DFT results

According to GGA-PBE, Nb_Ta in Al₄TaTi in #38 (sublattice concentration 1/6) has a lattice parameter along the a axis of 3.998 Å, a length of lattice vector b of 3.929 Å, a length of lattice vector c of 12.27 Å, a mean dopant-site bond length (CN = 12) of 2.856 Å and a relative variation of the volume per atom of 0.041 %.
At the GGA-PBEsol level, neutral S_Sb in K₂Sb₂ZrS₆ in #147 (cell size N_atoms = 33) shows a net magnetic moment of the simulation cell (spin only) of 1 Bohr magnetons and a highest spin moment of any atom of 0.172 Bohr magnetons.
According to GGA-PBE, Cs3V2CrF12 in Amm2 has a magnetic moment per atom of 0.39 μB per atom.
At the PBE+D3(BJ) level, a neutral In interstitial in InGa3Te2Se2 in P3m1 (32-atom cell) shows a max. displacement of host atoms of 0.282 Å.
According to rVV10, SnGe2ZnO4 in Pmm2 (remark: doubtful) has an electron band mass of 0.83 m_e.
At the SevenNet-l3i5+D3(BJ) (machine-learned potential) level, BiSbTe₃ in #10 shows a Voigt–Reuss–Hill shear modulus of 16.09 GPa, a VRH Young's modulus of 42.24 GPa and a ν_VRH of 0.313.
At the GGA-PBE level, GaAl₂Li₃O₆ in #157 shows a cell volume per atom of 10.6 A^3/atom.
At the LDA level, Ga₂CrMn in #225 shows a D(E) averaged from about 0.2 eV below to about 0.2 eV above EF of 0.737 states/eV per atom, a mean Fermi speed of 3.199 10⁵ m/s, a spin polarization near the Fermi level of -53.32 % and a highest spin moment of any atom of 2.000 Bohr magnetons.
At the GGA-PBEsol level, Hg_Al in AlMgB₄ in #71 (sublattice concentration 1/4) shows a D(E) averaged from about 0.4 eV below to about 0.4 eV above EF of 0.173 states/eV per atom.
At the GGA-PBE level, the CrMo₃N₄(11-20) surface in #187 (film thickness 4.2 Å) (remark: doubtful) shows an average nearest-neighbour interatomic distance of 2.020 Å, a geometric slab thickness excluding atomic radii of 2.759 Å and a shortest interatomic distance d_min of 1.900 Å.
At the MACE-MPA-0 (machine-learned potential) level, the 1H-AlCaSi(11-20) surface (film thickness 16.8 Å) shows a surface energy per unit area of 0.96 J/m2.
According to GGA-PBEsol, Ga₂Th in #141 (+1.6% biaxial strain in the (001) plane) has a lattice parameter along the a axis of 4.278 Å and a length of lattice vector c of 14.43 Å. Measurements on unstrained Ga2Th (ThSi2 type, I41/amd) find a = 4.243, c = 14.69 Å.
At the GGA-PBEsol level, ordered In₀.₇₅Ga₀.₂₅Sb in #160 shows a D(E) averaged from about 0.4 eV below to about 0.4 eV above EF of 0.075 states/eV per atom.
At the PW91 level, the Al₄AuPd(11-20) surface in #166 (film thickness 8.5 Å) shows a work function Φ of 4.47 eV.
According to EAM (force field), the Al₃Cu(11-20) surface in #166 (film thickness 4.3 Å) has a surface energy per unit area of 1.23 J/m2.
According to r²SCAN, a neutral Si vacancy (site 3 of 8) in GeSi15 in Amm2 (32-atom cell, Ge-rich) has a formation energy of 3.52 eV.
According to GGA-PBEsol, As_Se in pyrite-type ZnSe₂ (sublattice concentration 1/16) has a substitution energy E_sub of 0.73 eV.
According to GGA-PBEsol, the ordered Ga₀.₂Al₀.₈Sb(100) surface in #44 (film thickness 4.3 Å) has a valence band maximum below the vacuum level of 5.09 eV.
At the r²SCAN level, MnP in Pnma shows a D(E) averaged from about 0.2 eV below to about 0.2 eV above EF of 0.433 states/eV per atom, a spin polarization near the Fermi level of -52.43 % and a highest spin moment of any atom of 1.618 Bohr magnetons. When it is measured, the ordered moment is 1.29 μB (for Mn).
At the r²SCAN level, the ordered In₀.₅Al₀.₅N(010) surface in #33 (film thickness 10.0 Å) shows a conduction band minimum below the vacuum level of 4.05 eV.
According to PW91, Te_I in B1 NaI (sublattice concentration 1/16) has a net magnetic moment of the simulation cell (spin only) of 1 Bohr magnetons and a highest spin moment of any atom of 0.315 Bohr magnetons.
According to r²SCAN, the Sc₂AlN₃(001) surface in #139 (film thickness 13.1 Å) has a conduction band minimum below the vacuum level of 2.60 eV.
At the PET-OMAD-S (machine-learned potential) level, the InCl(001) surface in #63 (film thickness 6.8 Å) shows a surface energy per unit area of 0.20 J/m2.
At the GGA-PBE level, Nb₅C₂N₃ in #187 shows a D(E) averaged from about 0.4 eV below to about 0.4 eV above EF of 0.426 states/eV per atom.